Calculated properties

At the r²SCAN level, the (101) surface of Ge (I4/mmm) (10.3 Å film, hydrogen-capped) shows an E_vac − E_CBM of 3.68 eV.

At the GGA-PBEsol level, a (110) slab of cubic lithium tetrafluoroaluminate (P-43m, #215) (5.9 Å thick) shows an E_vac − E_CBM of 3.02 eV.

According to revPBE, a 2D sheet of Pt2TiTe2Se4 (remark: doubtful) has an E_vac − E_CBM of 4.21 eV.

At the HSE level, a 2D sheet of hexagonal boron phosphide (P63/mmc, #194) (2 ML) shows an E_vac − E_CBM of 4.70 eV.

At the HSE06+D3(BJ) level, the (11-20) surface of In3NP2 (P3m1) (7.9 Å film) shows an E_vac − E_CBM of 4.26 eV.

At the PBE0@PBE level, the (010) surface of GeSe2 (Fdd2) (15.5 Å film) shows an E_vac − E_CBM of 3.68 eV.

At the GGA-PBEsol level, a (10-10) slab of trigonal Pb6S5Se (P-3m1, #164) (7.3 Å thick) shows an E_vac − E_CBM of 4.20 eV.

According to DFT-LDA, a (010) slab of orthorhombic AlScN2 (Pmmn, #59) (6.5 Å thick) has an E_vac − E_CBM of 3.17 eV.

According to DFT-LDA, a (11-20) slab of rhombohedral ZnHgSeTe (R3m, #160) (4.2 Å thick) has an E_vac − E_CBM of 3.85 eV.

According to r²SCAN, a (11-20) slab of trigonal GaIn2As3 (P3m1, #156) (6.4 Å thick) has an E_vac − E_CBM of 4.48 eV.

According to DFT-LDA, a (001) slab of orthorhombic bismuth selenide (Pnma, #62) (11.4 Å thick) has an E_vac − E_CBM of 4.59 eV.

According to GGA-PBEsol, a (100) slab of orthorhombic zirconium diselenide (Pca21, #29) (13.3 Å thick) has an E_vac − E_CBM of 3.31 eV. As measured, ZrSe2 (P-3m1) has an electron affinity of 5.02 eV ((001) face, photoemission threshold minus known band gap).

At the GGA-PBEsol level, a (11-20) slab of rhombohedral Al2Ga2InAs5 (R3m, #160) (4.1 Å thick) shows an E_vac − E_CBM of 3.73 eV.

According to PBE+D3(BJ), a 2D sheet of monoclinic PtSnS2Se2 (C2/m, #12) (2 ML) has an E_vac − E_CBM of 4.81 eV.

At the GGA-PBE level, a (10-10) slab of wurtzite indium phosphide (P63mc, #186) (3.6 Å thick) shows an E_vac − E_CBM of 3.63 eV. Experiment gives InP (zincblende, F-43m) an electron affinity of 4.35 eV (300 K).

At the DFT-LDA level, a sheet of NaGeI3 (P21/m) (1 layer) shows an E_vac − E_CBM of 3.47 eV.

At the DFT-LDA level, a sheet of Bi2Sb2S3Te3 (Cm) (2 layers) shows an E_vac − E_CBM of 4.88 eV.

According to GGA-PBEsol, the (11-20) surface of PbSnSeTe (R3m) (6.6 Å film) has an E_vac − E_CBM of 4.09 eV.

According to RPBE, a (111) slab of diamond cubic silicon (film thickness: 9.5 Å, termination: H) has an E_vac − E_CBM of 3.58 eV.

According to GGA-PBEsol, a (100) slab of tetragonal aluminum thiophosphate (I-4, #82) (5.5 Å thick) has an E_vac − E_CBM of 3.36 eV.

According to GGA-PBEsol, a (11-20) slab of trigonal Cd2SeTe (P3m1, #156) (6.7 Å thick) has an E_vac − E_CBM of 3.91 eV.

According to PBE0@PBE, a (11-20) slab of trigonal AlIn2Sb3 (P3m1, #156) (9.1 Å thick) has an E_vac − E_CBM of 3.40 eV.

At the GGA-PBEsol level, a neutral S vacancy (next to 2 Bi and 1 Sb) in a sheet of BiSb3S3Te3 (20-atom cell) (remark: doubtful) shows an E_vac − E_CBM of 4.34 eV.

According to GGA-PBE, the (100) surface of RbTlO (P4/nmm) (5.1 Å film) has an E_vac − E_CBM of 2.31 eV.